Computed values

Crystal	Symmetry	System	Functional	Remark	Result	experimental value
MgIrRhAl	F-43m	neutral Ir-on-Rh antisite, 32-atom cell, from the pure elements	DFT-r2SCAN	-	formation energy 0.29 eV	-
Sn3O4	P21/c	sheet, 2 layers	rev-vdW-DF2	-	electron band mass 0.51 m₀	-
trigonal In$_{2}$PdRh$_{3}$Y$_{2}$	P3m1	neutral Pd-on-Y antisite (next to 6 In, 1 Pd and 7 Rh), periodic cell with 32 atoms	MGGAC	-	density of states within about 0.4 eV of the Fermi energy 0.600 states/eV per atom	-
cubic Co$_{4}$FeTa	F$\bar{4}$3m	neutral Ta monovacancy, periodic cell with 24 atoms	DFT-r2SCAN	-	density of states within about 0.4 eV of the Fermi energy 0.974 states/eV per atom; spin polarisation in the vicinity of the Fermi level -54.60 %; net spin magnetic moment per cell 37.2 μ_B; maximum site-projected spin moment 3.135 μ_B	-
Pd4AuIn	C2/m	(100) surface, 16.8 Å film	vdW-DF-C09	-	WF 4.63 eV	-
rhombohedral Al$_{3}$PtTa$_{2}$	R$\bar{3}$m	neutral Pt monovacancy, periodic cell with 24 atoms	DFT-r2SCAN	-	avg. 1NN radial relaxation around the defect (+ outward, − inward) -0.129 Å; largest displacement of a host atom 0.161 Å	-
Ga$_{2}$AuBa	-	thin (11$\bar{2}$0)-oriented layer, approximately 9 Å thick, indexed in the ordered unit cell, with In on the outermost Ga sites	DFT (LDA)	-	density of states within about 0.2 eV of the Fermi energy 0.588 states/eV per atom	-
rhombohedral AlCu$_{2}$Co	R3m	(11$\bar{2}$0) face, 6.5 Å thick film	DFT-r2SCAN	doubtful: it includes the strain energy of another functional's geometry	γ$_{surf}$ 1.60 J/m^2	-
Zn3In2Ge3N8	Cmm2	-	DFT-r2SCAN	-	density of states within about 0.4 eV of the Fermi energy 0.070 states/eV per atom	-
monoclinic W$_{3}$V$_{2}$N$_{5}$	Cm	neutral N monovacancy (site 4 of 5), periodic cell with 30 atoms	DFT-PBEsol	-	density of states within about 0.4 eV of the Fermi energy 0.425 states/eV per atom	-
monoclinic CdAg$_{2}$SiS$_{3}$Se	Cm	(010) face, 11.7 Å thick film	r2SCAN+rVV10	-	ionization energy 6.14 eV	-
MgO2	Pa-3	Nb substituting for Mg, 1 in 8	RS-DDH	-	calculated width of the largest electronic gap close to E$_{F}$ 4.894 eV; calculated energy of the lowest unoccupied state relative to the highest occupied state 4.894 eV; net spin magnetic moment per cell 3 μ_B; maximum site-projected spin moment 0.704 μ_B	MgO2 (Pa-3): optical gap = 4.41 eV (nanostructure, UV-Vis absorption)
rhombohedral Ti$_{2}$CAs	R$\bar{3}$m	(11$\bar{2}$0) face, 7.9 Å thick film	DFT-HSE06	doubtful: it includes the strain energy of another functional's geometry	γ$_{surf}$ 1.93 J/m^2	-
monoclinic SnPb$_{4}$Se$_{5}$	C2/m	(110) face, 8.1 Å thick film	DFT-r2SCAN	-	γ$_{surf}$ 0.36 J/m^2	-
orthorhombic ordered CdS$_{0.5}$Se$_{0.5}$	Pmmn	(100) face, 7.8 Å thick film	rMS-RPBEl	-	conduction band minimum below the vacuum level 4.56 eV	-
monoclinic CdAg$_{2}$SiS$_{3}$Te	Cm	(010) face, 15.7 Å thick film	rev-vdW-DF2	-	calculated band gap E$_{g}$ 1.16 eV	-
alpha-Si$_{3}$N$_{4}$	-	Pt substituting for Si (site 1 of 2), substitution level 1/12	DFT-PBEsol	doubtful	calculated width of the largest electronic gap close to E$_{F}$ 1.182 eV	undoped Si3N4 (P31c): optical gap = 5.6 eV (powder, diffuse reflectance edge)
BeGeN2	Pna21	(100) surface, 12.9 Å film	r2SCAN+rVV10	doubtful: the cell isn't fully relaxed	conduction band minimum below the vacuum level 3.99 eV	-
tetragonal Ir$_{4}$Ru	I4/m	(100) face, 6.0 Å thick film	DFT-r2SCAN	-	γ$_{surf}$ 3.57 J/m^2	-
GdVO4	I41/amd	-	DFT-PBEsol	-	maximum site-projected spin moment 6.811 μ_B	-
GaAl4PAs4	Cm	-	PET-OMAD-S (machine-learned potential)	-	elastic-constant Debye temperature T$_{D}$ 368.1 K	-
trigonal InNbHfC	P$\bar{3}$m1	(11$\bar{2}$0) face, 4.8 Å thick film	DFT-HSE06	doubtful: it includes the strain energy of another functional's geometry	γ$_{surf}$ 2.28 J/m^2	-
Cu2Al3	P-3m1	-	DFT-r2SCAN	-	lattice constant a 4.102 Å; unit-cell parameter c 4.992 Å	a = 4.106, c = 5.094 Å (τ3)
rhombohedral Ni$_{5}$Pd$_{3}$	R$\bar{3}$m	-	MACE-MPA-0 (machine-learned potential)	-	arithmetic mean of the Voigt and Reuss shear moduli 80.31 GPa; Hill-averaged Young's modulus 211.1 GPa; elastic stiffness c11 307.6 GPa; elastic stiffness c12 136.1 GPa; elastic stiffness c13 118.3 GPa; elastic stiffness c33 343.8 GPa	-
orthorhombic AlRu$_{6}$Zr$_{5}$	Immm	-	DFT-r2SCAN	-	lattice constant a 4.539 Å; b-axis lattice constant 6.455 Å; unit-cell parameter c 13.66 Å	-
Co5Si3	Cmmm	-	DFT (LDA)	-	magnetization M 0.00 μB/atom	-
RuNiAl12	Amm2	neutral Al vacancy (next to 9 Al and 2 Ni), 28-atom cell, from the pure elements	PET-OMAD-S (machine-learned potential)	-	formation energy 0.42 eV	-
tetragonal Cu$_{4}$Mo	I4/mmm	(110) face, 7.2 Å thick film	PET-OMat-S (machine-learned potential)	-	γ$_{surf}$ 1.77 J/m^2	-
trigonal Sn$_{3}$TaS$_{7}$Se	P3m1	Sb substituting for Ta, substitution level 1/4	HSE06+D3(BJ)	-	density of states within about 0.4 eV of the Fermi energy 0.106 states/eV per atom	-
rhombohedral Cd$_{3}$MgS$_{2}$Se$_{2}$	R3m	(11$\bar{2}$0) face, 8.4 Å thick film	DFT-HSE06	-	average nearest-neighbour interatomic distance 2.503 Å; slab thickness d between the centres of the outermost atoms 7.003 Å; shortest interatomic contact 2.383 Å	-
orthorhombic RhYGe	Pnma	neutral H in an interstitial position, periodic cell with 24 atoms	r2SCAN+D3(BJ)	-	density of states within about 0.4 eV of the Fermi energy 0.461 states/eV per atom	-
cubic Al$_{16}$Pt$_{7}$Ti$_{6}$	Fm$\bar{3}$m	Hf substituting for Ti, substitution level 1/6	AM05	doubtful: it includes the strain energy of another functional's geometry	substitution energy E$_{sub}$ -0.33 eV	-